Calculated properties

Nb4O15Sr5 (space group P-3c1) by r2SCAN+D3 -> volume per atom 13.2 Å3/atom [lab value: volume = 13.30 Å³/atom (293 K, diffraction)]
zinc blende gallium nitride by PBE+D3 -> volume per atom 11.5 Å3/atom [lab value: GaN (P63mc): volume = 11.52 Å³/atom (diffraction)]
Li2Mo2O11Se2 (space group Pmn2_1) by vdW-DF-cx -> volume per atom 13.1 Å3/atom
rubidium cobalt fluoride (RbCoF3) (space group Pm-3m) by optB88-vdW -> volume per atom 14.1 Å3/atom
SrSn2Se4 (space group Fdd2) by PBE+D3 (remark: it relaxed far from the starting structure) -> volume per atom 29.1 Å3/atom [lab value: volume = 28.99 Å³/atom (293 K, diffraction)]
zircon-type ScPO4 (space group I41/amd) by vdW-DF-cx -> volume per atom 10.5 Å3/atom [lab value: volume = 10.50 Å³/atom (diffraction)]
Ba3Gd2P4S16 (space group Pbcn) by HSE06 -> volume per atom 25.9 Å3/atom [lab value: volume = 24.87 Å³/atom (293 K, diffraction)]
Ni2B (space group I4/mcm) by PBE+D3 -> volume per atom 8.5 Å3/atom [lab value: volume = 8.82 Å³/atom (diffraction)]
B2 GaRh (space group Pm-3m) by OFR2 -> volume per atom 13.4 Å3/atom [lab value: volume = 13.55 Å³/atom (diffraction)]
LiZnN (space group F-43m) by HSE06 -> volume per atom 9.6 Å3/atom [lab value: volume = 9.67 Å³/atom (diffraction)]
C2NiY (space group Amm2) by RPBE -> volume per atom 12.5 Å3/atom
La3Si2 (space group P4/mbm) by B3LYP -> volume per atom 29.4 Å3/atom
beryllium hexaaluminate (BeAl6O10) (space group P2_1/c) by rev-vdW-DF2 -> volume per atom 8.8 Å3/atom
MnP-type IrSi (space group Pnma) by OFR2 -> volume per atom 14.1 Å3/atom [lab value: volume = 13.99 Å³/atom (diffraction)]
klockmannite copper(II) selenide (space group P6_3/mmc) by revPBE+D3 -> volume per atom 19.2 Å3/atom [lab value: volume = 19.31 Å³/atom (diffraction)]
pyrite-type silicon diphosphide by rev-vdW-DF2 -> volume per atom 15.8 Å3/atom [lab value: volume = 15.36 Å³/atom (diffraction)]
beta-potassium hexafluoroaluminate (space group I4/m) by AM05 -> volume per atom 15.7 Å3/atom
BaCuTeF (space group P4/nmm) by BEEF-vdW -> volume per atom 24.1 Å3/atom
Mn2Mo3O8 (space group P6_3mc) by PBE+U (remark: it relaxed far from the starting structure) -> volume per atom 12.9 Å3/atom [lab value: volume = 11.48 Å³/atom (293 K, diffraction)]
hexagonal InSc3 by r2SCAN0 -> volume per atom 23.1 Å3/atom [lab value: volume = 23.13 Å³/atom (diffraction)]
C15 Co2Ta by r2SCANh -> volume per atom 12.9 Å3/atom [lab value: volume = 12.59 Å³/atom (diffraction)]
α-calcium silicon nitride by vdW-DF-cx -> volume per atom 12.0 Å3/atom [lab value: volume = 12.11 Å³/atom (150 K, diffraction)]
iron(II) bromide (FeBr2) (space group P-3m1) by RPBE (remark: it relaxed far from the starting structure) -> volume per atom 33.1 Å3/atom [lab value: volume = 25.63 Å³/atom (293 K, diffraction)]
gallium fluoride (GaF3) (space group R-3c) by r2SCAN0 -> volume per atom 11.5 Å3/atom [lab value: volume = 11.77 Å³/atom (293 K, diffraction)]
cubic thallium iodide by PBEsol -> volume per atom 35.4 Å3/atom [lab value: volume = 36.99 Å³/atom (diffraction)]
Cs2ZnGe3Se8 (space group P212121) by B3LYP (remark: it relaxed far from the starting structure) -> volume per atom 36.7 Å3/atom [lab value: volume = 30.14 Å³/atom (293 K, diffraction)]
rock salt lanthanum monosulfide by BLYP -> volume per atom 26.9 Å3/atom [lab value: volume = 25.08 Å³/atom (diffraction)]
Ge2Hf3 (space group P4/mbm) by r2SCAN-L -> volume per atom 18.8 Å3/atom
B2 ScIr (space group Pm-3m) by vdW-DF3-opt2 -> volume per atom 16.4 Å3/atom [lab value: volume = 16.48 Å³/atom (diffraction)]
HfAu2 (space group I4/mmm) by HSE06+D3 -> volume per atom 17.6 Å3/atom
manganese niobate (MnNb2O6) (space group Pbcn) by HSE06+D3 (remark: D3 may have made this false) -> volume per atom 11.5 Å3/atom [lab value: volume = 11.73 Å³/atom (diffraction)]
smithsonite (zinc carbonate) (space group R-3c) by revTPSS -> volume per atom 9.5 Å3/atom [lab value: volume = 9.39 Å³/atom (diffraction)]